Compound; Space group; System; Functional; Result; observed
ordered Cd0.5Hg0.25Mg0.25Se; No. 25; with the lattice vectors of Cd2HgMgS4; GW (G0W0 from PBEsol); calculated E_g 1.51 eV; -
IrNiCu; No. 107; at 10 GPa; DFT (r2SCAN); lowest zone-centre optic mode frequency (negative when imaginary) 153.4 cm⁻¹; -
3R-tantalum diselenide; -; at 6 GPa; r²SCAN+D3(BJ); lowest zone-centre optic mode frequency (negative when imaginary) 151.7 cm⁻¹; -
LiSb3O4Br2; No. 38; -; DFT (PBEsol); formation enthalpy -1.38 eV per atom; -
VMo; No. 65; -; DFT (PBEsol); "electronic DOS in a window of about ±0.2 eV centered on the Fermi energy 0.854 states/eV per atom; Fermi velocity averaged over the Fermi surface 5.334 10⁵ m/s; G_VRH 83.26 GPa; Young's modulus (Voigt–Reuss–Hill average) 224.0 GPa; Hill-averaged Poisson ratio 0.345; polycrystalline longitudinal sound velocity 6.386 km s⁻¹"; -
HfZrCN; No. 31; with the lattice vectors of HfMoCN; BEEF-vdW; electronic DOS in a window of about ±0.2 eV centered on the Fermi energy 0.253 states/eV per atom; -
Li10N3Br; No. 187; -1% (0001) biaxial strain; hybrid DFT (HSE06); "unit cell dimension a 7.260 Å; unit-cell edge length c 3.844 Å; mass density 1.811 g/cm3; mean NN distance 2.020 Å; shortest center-to-vertex distance in the Br coordination polyhedron 2.851 Å; first-shell Br bond distance (max.) 2.851 Å"; unstrained Li10N3Br (P-6m2): a = 7.416, c = 3.865 Å (powder X-ray diffraction)
SrPtAl3; No. 107; -; PET-OMAD-S (machine-learned potential); average volume per atom 20.4 Å3/atom; -